Computed values

| formula | symmetry | case | experimental value | theory | CBM depth below vacuum [eV] |
|---|---|---|---|---|---|
| hexagonal gallium mononitride | - | (10-10)-oriented surface, slab thickness = 11.2 Å | electron affinity = 4.06 eV ((10-10) face, scanning tunnelling spectroscopy in vacuum) | SCAN | 4.21 |
| MgCd2S3 | Pmn21 | (100) surface, 4.1 Å film | - | WC | 3.50 |
| GaSe | P-6m2 | sheet, 1 layer | GaSe (phase not stated): electron affinity = 3.35 eV | DFT (LDA) | 4.20 |
| matlockite PbFCl | - | (100)-oriented surface, slab thickness = 8.1 Å | - | RPBE | 2.87 |